r2SCAN meta-GGA gives HfVMo (Imma) a volume of 17.0 Å³ per atom.
r2SCAN meta-GGA gives MgHg2 (I4/mmm) a volume of 21.7 Å³ per atom. In experiments on it, the volume is 21.60 Å³/atom (diffraction).
r2SCAN meta-GGA gives CaAu10Al2 (Fmmm) a volume of 18.8 Å³ per atom.
r2SCAN+rVV10 predicts that Li2SrSiTe4 (I-42m) has a volume of 29.6 Å³ per atom.
r2SCAN+rVV10 predicts that La4CoIn (F-43m) has a volume of 28.7 Å³ per atom.
r2SCAN+rVV10 gives Li2SrSiS4 (I-42m) a volume of 20.2 Å³ per atom.
r2SCAN meta-GGA predicts that Ca4GdSe5 (I4/m) has a volume of 25.7 Å³ per atom.
r2SCAN meta-GGA predicts that In10SnS14 (Pm) has a volume of 23.9 Å³ per atom.